With optB88-vdW, we obtain for CaRu₂GeAs [I4mm, #107] a volume of 18.6 Å³/atom.

Calculations on GeSi₈C [R3m, #160] (pressure: 16 GPa) with rVV10 yield a calculated electronic band gap of 0.00 eV.

Calculations on ZnCdAl2Cl8 [P1] with DFT-LDA (remark: doubtful) yield a hole effective mass mh* harmonically averaged over directions of 2.845 m_e.

With r²SCAN, we obtain for Zr₂ZnAl₃ [R3̄m, #166] a basal-plane ρe-ph at 300 K of 20.94 μΩ cm, a c-axis resistivity due to electron-phonon scattering at 300 K of 22.71 μΩ cm, an electron-phonon mass enhancement parameter λ of 0.135 and an electron mean free path λ (300 K) of 11.42 nm.

Calculations on LiFeZrSnO₆ [R3, #146] with rigid-ion Morse (force field) (remark: not the ground state) yield a Debye temperature derived from elastic moduli of 550.5 K.

Calculations on Hg₄Zn₂S₃Se₃ [P3m1, #156] ((0001) plane strained biaxially by -2.25%) with PET-OMAD-S (machine-learned potential) yield a volume of 24.1 Å³/atom.

With GGA-PBEsol, we obtain for K₆B₂SbAsP₂ [P1, #1] an ε∞ (isotropic average) of 4.849 and a directionally averaged long-wavelength refractive index of 2.202.

With r²SCAN+SOC, we obtain for HfZrCSe [P6₃mc, #186] a calculated electronic band gap of 0.00 eV.

Calculations on Ag₂In₂SeS₃ [C2, #5] ((001) plane strained biaxially by +0.5%) with DFT-LDA yield a volume of 24.2 Å³/atom.

With PET-MAD-S 1.6 (machine-learned potential), we obtain for CsCuC2 [P42/mmc] a volume of 28.2 Å³/atom.

With TM, we obtain for Ca₃AsFBr₂ [P4/mmm, #123] a calculated Eg (direct) of 1.800 eV.

Calculations on MgZn₄SeTe₄ [R3m, #160] (pressure: 4 GPa) with r²SCAN yield a volume of 26.4 Å³/atom.

With HSE, we obtain for Li₂CsCl₃ [Immm, #71] (keeping the Li₂TlCl₃ lattice) a lowest optical phonon frequency at Γ (imaginary shown as negative) of -50.62 cm^-1.

With r²SCAN, we obtain for V₄C₃ [Cmmm, #65] an electronic density of states near the Fermi level (within about 0.2 eV) of 0.573 states/eV per atom.

With r²SCAN, we obtain for LaGe₂NbO₈ [I4̄m2, #119] a volume of 12.7 Å³/atom.

Calculations on V4Co4SiGe3 [P-43m] (at 4 GPa) with HSE yield a calculated Eg (direct) of 1.966 eV.

With WC, we obtain for GaAl₅P₅As [Cm, #8] (pressure: 3 GPa) a calculated Eg (direct) of 1.680 eV.

Calculations on orthorhombic BaSi₂ (-2% uniaxial strain parallel to [010]) with HSE yield a calculated electronic band gap of 1.36 eV. As measured, unstrained BaSi2 (Pnma) has a band gap of 1.3 eV.

With r²SCAN+SOC, we obtain for RuWCN [I4₁md, #109] an electronic density of states near the Fermi level (within about 0.2 eV) of 0.566 states/eV per atom.

Calculations on RaSrSTe [R3m, #160] with HSE (remark: doubtful: it includes the strain energy of another functional's geometry) yield an E_form of -2.01 eV/atom.

Calculations on perovskite KZnF₃ [Pm3̄m, #221] ((001) plane strained biaxially by +1.5%) with HSE yield a calculated Eg (direct) of 7.847 eV.

Calculations on In3BP3Sb [P3m1] with DFT-LDA (remark: doubtful: it includes the strain energy of another functional's geometry) yield an E_form of 0.24 eV/atom.

With HSE, we obtain for NiPdAu2In8 [I4/mmm] an electronic density of states near the Fermi level (within about 0.4 eV) of 0.304 states/eV per atom.

Calculations on Al₄N₃P [I4̄2m, #121] with GGA-PBEsol yield a lowest optical phonon frequency at Γ (imaginary shown as negative) of 230.4 cm^-1.

Calculations on Li [Im3̄m, #229] (-1.2% uniaxial strain parallel to [001]) with WC yield an electronic density of states near the Fermi level (within about 0.2 eV) of 0.484 states/eV per atom, a ⟨vF⟩ of 8.432 10⁵ m/s, a ħω_p (directional average) of 6.645 eV, an unscreened plasma energy in the basal plane of 6.638 eV, a free-carrier plasma energy in the c direction of 6.659 eV and a product of resistivity and electron mean free path, averaged over directions of 9.665 10⁻¹⁶ Ω m². As measured, unstrained Li (Im-3m) has a plasma energy of 6.4 eV (Drude fit to optical data).

With mBEEF, we obtain for Cr2Ni [Fmmm] a volume of 10.7 Å³/atom.

With r²SCAN, we obtain for Y₃AsTe₂ [P3̄m1, #164] an E_form of -1.69 eV/atom.

With DFT-LDA, we obtain for Zr4Mo4Al3Ga [Amm2] (-2.4% biaxial strain in the (001) plane) an electronic density of states near the Fermi level (within about 0.4 eV) of 0.555 states/eV per atom.

Calculations on VTaNb [I4mm, #107] with r²SCAN-L yield an E_form of 0.04 eV/atom.

With HSE, we obtain for GaAl₂N₃ [I4̄m2, #119] (pressure: 3 GPa) a calculated electronic band gap of 4.49 eV. Measurements on GaAl2N3 (alloy, P63mc) find a band gap of 4.87 eV (film, optical transmittance and reflectance).

With rVV10, we obtain for Mg₄IrRhSn₂ [P6̄m2, #187] a volume of 19.9 Å³/atom.

With PET-MAD-S 1.6 (machine-learned potential), we obtain for MgCdZnSe₃ [Imm2, #44] a bulk elastic modulus of 52 GPa.